{"formula": "Ba2S", "sg": "P-3m1", "xc": "r²SCAN", "net magnetization [Bohr magnetons per atom]": 0.00}
{"formula": "Ba2HfZrO6(110) slab", "sg": "Fm-3m", "xc": "r²SCAN", "γ_surf [J/m²]": 1.38}
{"formula": "Ca7YCu6O12Cl4", "sg": "Amm2", "xc": "r2SCAN+rVV10", "mass per unit volume [g cm⁻³]": 4.46, "formation energy with respect to competing phases [meV atom⁻¹]": 22, "cohesive energy [eV/atom]": 5.09, "total DOS at the Fermi energy [per eV per atom]": 0.09}
{"formula": "MoNiP8", "sg": "P-31c", "xc": "r²SCAN", "net magnetization [Bohr magnetons per atom]": 0.00}
{"formula": "NbAu2", "sg": "I4/mmm", "xc": "r²SCAN", "volume per atom [Å³/atom]": 17.5, "measured": "NbAu2 (P6/mmm): volume 16.69 Å³/atom (diffraction)"}
{"formula": "RbBaPbF5", "sg": "Cc", "xc": "r2SCAN+U", "bulk elastic modulus [GPa]": 32}
{"formula": "In2GaAs3", "sg": "P3m1", "xc": "HSE", "theoretical band gap [eV]": 0.39}
{"formula": "LaBiNiGeO6", "sg": "R3", "xc": "r2SCAN+U", "volume per atom [Å³/atom]": 11.8}
{"formula": "YPd", "sg": "Cmcm", "xc": "r²SCAN", "shear modulus of elasticity [GPa]": 28, "Young's modulus E [GPa]": 77}
{"formula": "Hf2C", "sg": "P-3m1", "case": "point defect He_{i}", "xc": "r²SCAN", "He binding energy (one added atom) [eV]": -2.09, "relaxation volume of one He interstitial [Å³]": 3.9, "Δμ_tot of the cell upon incorporation of a single He atom [Bohr magnetons]": 1.73}
{"formula": "RbMgBi", "sg": "P4/nmm", "xc": "r2SCAN+rVV10", "net magnetization [Bohr magnetons per atom]": 0.00}
{"formula": "RaBiO3(100) slab", "sg": "Pm-3m", "xc": "r2SCAN+rVV10", "γ_surf [J/m²]": 0.85}
{"formula": "Ta2Ru8Al7Si", "sg": "Amm2", "xc": "r²SCAN", "volume per atom [Å³/atom]": 13.9}
{"formula": "ordered Ru2Ge0.5Si2.5", "sg": "Pca21", "xc": "HSE", "E_form [eV/atom]": -0.74}
{"formula": "IrOsSbTeSeS", "sg": "Pca21", "xc": "HSE", "theoretical minimum vertical gap between the valence and conduction bands [eV]": 1.20, "theoretical SOC-corrected band gap [eV]": 0.96}
{"formula": "V3W2Re2Os2Al", "sg": "I4/mmm", "xc": "r²SCAN", "shear modulus of elasticity [GPa]": 146, "Young's modulus E [GPa]": 376}